| crystal | space group | system | method | remark | result | experiment |
|---|---|---|---|---|---|---|
| stannite Ag2ZnSnS4 | - | lead-for-silver substitution, substituted fraction x = 1/8 | vdW-DF2 | - | theoretical width of the largest electronic gap close to EF 0.450 eV; theoretical energy gap between occupied and unoccupied states 0.000 eV | - |
| Al3 Hf1 Zr1 | #5 | - | PET-OMat-S (machine-learned potential) | - | ΔHf -0.48 eV atom⁻¹ | - |
| Rb2As2SSe3 | P1 | Pb substituting for As (site 1 of 2), 1 in 8 | r2SCAN50 | doubtful | theoretical width of the largest electronic gap close to EF 3.469 eV | - |
| Po2 Rb3 Se2 Ta1 | #42 | (1 1 0)-oriented surface, film thickness 12.7 Å | DFT (LDA) | - | theoretical Eg 1.50 eV | - |
| Zr2PtGe2 | P4/mbm | (100) surface, 9.8 Å film | DFT-PBEsol | - | surface energy γ 1.82 J m-2 | - |
| ordered Sn0.2Ge0.8S0.2Te0.1Se0.7 | #6 | - | PET-OMat-S (machine-learned potential) | - | ΔHf -0.25 eV atom⁻¹ | - |
| Cu2CdSnSe4 | Fmm2 | - | r2SCAN-L | - | atomic volume 24.9 Å³ per atom | Cu2CdSnSe4 (I-42m): volume = 24.26 Å³/atom (diffraction) |
| Ge7 Si3 Sn2 | #8 | - | r2SCAN+D3(BJ)-ATM | - | theoretical energy gap between occupied and unoccupied states 0.000 eV | - |
| Mg1 N2 Zr1 | #141 | (1 0 1)-oriented surface, film thickness 4.0 Å | DFT-r2SCAN | - | electron affinity 2.23 eV | - |
| Ag1 Al2 Cu2 | #127 | (1 0 0)-oriented surface, film thickness 10.7 Å | DFT (LDA) | - | workfunction 4.67 eV | - |
| As2 Ga1 In5 P4 | #8 | - | DFT-PBEsol | - | atomic volume 25.4 Å³ per atom | - |
| GeSi5N8 | I-4 | neutral N interstitial, 28-atom cell | DFT-HSE06 | - | theoretical width of the largest electronic gap close to EF 1.967 eV; theoretical energy gap between occupied and unoccupied states 1.967 eV; total magnetic moment per cell 1 μ_B; maximum spin magnetic moment on a single atom 0.388 μ_B | - |
| Br1 Cl2 Rb1 Sr1 | #127 | (1 0 0)-oriented surface, film thickness 3.8 Å | DFT-HSE06 | - | ⟨dNN⟩ 2.949 Å; distance between the top and bottom atomic planes of the slab 2.311 Å; shortest nearest-neighbor distance 2.736 Å | - |
| Mg5S3Te2 | Immm | - | DFT-HSE06 | - | atomic volume 20.9 Å³ per atom | - |
| As | #164 | freestanding sheet, number of layers: 4 | rVV10 | - | DOS near EF (about ±0.2 eV) 0.132 states/eV per atom | - |
| Ir1 Nb1 | #123 | bismuth-for-niobium substitution, substituted fraction x = 1/16 | DFT-r2SCAN | - | substitution energy E_sub 2.32 eV | - |
| Ge1 La1 Mg2 Sn1 | #107 | (1 0 0)-oriented surface, film thickness 13.2 Å | DFT (LDA) | - | workfunction 3.86 eV | - |
| C1 Cd1 N2 | #166 | (10-10)-oriented surface, film thickness 6.1 Å | DFT-PBEsol | - | ionisation energy 5.29 eV | - |
| As2 Pt1 Rb2 | #63 | (1 0 0)-oriented surface, film thickness 6.6 Å | HISS | - | theoretical Eg 1.31 eV | - |
| N1 Se1 Ti3 | #63 | tellurium-for-selenium substitution, substituted fraction x = 1/6 | DFT-HSE06 | - | substitution energy E_sub 1.56 eV | - |
| Al2 Cu4 Ni1 | #8 | (0 1 0)-oriented surface, film thickness 8.9 Å | HSEsol | doubtful: it includes the strain energy of another functional's geometry | surface energy γ 1.79 J m-2 | - |
| Cu2 Pd1 Ti2 Zn2 | #166 | neutral palladium-on-zinc antisite, periodic cell with 28 atoms | DFT-r2SCAN | - | avg. 1NN radial relaxation around the defect (+ outward, − inward) 0.001 Å; largest host-atom relaxation distance 0.406 Å | - |
| Cu2 Hf3 Pt1 Zn3 | #189 | - | PET-MAD-S 1.6 (machine-learned potential) | doubtful: it relaxed to a cell whose proportions differ from the given one's by over 8% | bulk modulus B0 135 GPa | - |
| Hf5 Sb2 Sn1 | #140 | - | vdW-DF-C09 | doubtful: it includes the strain energy of another functional's geometry | ΔHf -0.47 eV atom⁻¹ | - |
| V2Cr2GaSe8 | Imm2 | - | DFT-r2SCAN | - | magnetization M 0.69 μB/atom | - |
| La2Ir3Hg | R-3m | - | PET-MAD-S 1.6 (machine-learned potential) | - | bulk modulus B0 137 GPa | - |
| Si3 Y5 | #69 | aluminum-for-silicon substitution (10-fold site), substituted fraction x = 1/12 | optB88-vdW | doubtful: it includes the strain energy of another functional's geometry | substitution energy E_sub 0.66 eV | - |
| MgZnSe2 | Pmn21 | (100) surface, 8.2 Å film | DFT-HSE06 | - | theoretical Eg 3.33 eV | - |
| orthorhombic LaGaO3 | - | indium-for-gallium substitution, substituted fraction x = 1/8 | DFT-HSE06 | - | length of lattice vector a 5.570 Å; lattice constant b 7.847 Å; c lattice constant 5.537 Å; doped-site bond distance d_avg, averaged over the 6 nearest neighbours 2.114 Å; relative change in mean atomic volume 2.613 % | - |
| HfSe3 | P21/m | Nb substituting for Se (site 1 of 3), 1 in 24 | HSE06+D3(BJ) | doubtful | substitution energy E_sub 0.02 eV | - |
| Mo1 Nb1 Ta2 W6 | #38 | - | DFT-r2SCAN | - | bulk modulus B0 275 GPa | - |
| Ga4 In7 Sr3 | #2 | neutral indium-site vacancy (4-fold site), 28-atom host supercell, chemical potentials taken from the elemental phases | MS1 | doubtful: it includes the strain energy of another functional's geometry | defect formation enthalpy ΔHf 0.69 eV | - |